First-principles data

Formula; Symmetry; System; Method; Result; experimental value
Sr3V2MoGe3; P21/m; -; r2SCAN; magnetic moment 0.00 Bohr magnetons per atom; -
orthorhombic Sr2AlO3; Immm; -; r2SCAN; cell volume per atom 14.5 Å³/atom; -
monoclinic Cu2SnTaTe5; P2/c; -; r2SCAN+rVV10; magnetic moment 0.00 Bohr magnetons per atom; -
tetragonal ZrNiCu2; I4/mmm; -; r2SCAN; "crystal density 8.32 g/cc; E_hull (compound itself excluded from the hull) 114 meV/atom; E_coh per atom 4.70 eV per atom; density of states at the Fermi level 0.59 per eV per atom"; -
monoclinic FeNiSbAs (001) surface; P2_1/m; -; r2SCAN; surface energy σ 0.76 J/m2; -
monoclinic FePdSnGeS4; P2_1/c; -; r2SCAN+rVV10; formation energy -0.48 eV per atom; -
triclinic La2(Te2O4)(SO4)2; P-1; -; r2SCAN+rVV10; cell volume per atom 14.6 Å³/atom; -
tetragonal Rb2KZrTeBrF4; I4mm; -; HSE06; "calculated minimum direct energy gap 4.11 eV; bandgap calculated with spin–orbit coupling (SOC) 3.79 eV"; -
Ta2CN; P63/mmc; -; r2SCAN; "shear modulus of elasticity 182.1 GPa; E 461 GPa"; -
monoclinic Co2IrBi; P2_1/m; no spin; r2SCAN+rVV10; "crystal density 13.69 g/cc; E_coh per atom 4.55 eV per atom; density of states at the Fermi level 1.115 per eV per atom"; -
inverse perovskite Ba3SiO; -; -; DD-r2SCANH with spin-orbit coupling; calculated band gap 0.67 eV; band gap = 0.62 eV (orthorhombic inverse perovskite, ceramic, 300 K, diffuse reflectance)
Co4Pd12S7; I-43m; (111) surface; r2SCAN; surface energy σ 1.00 J/m2; -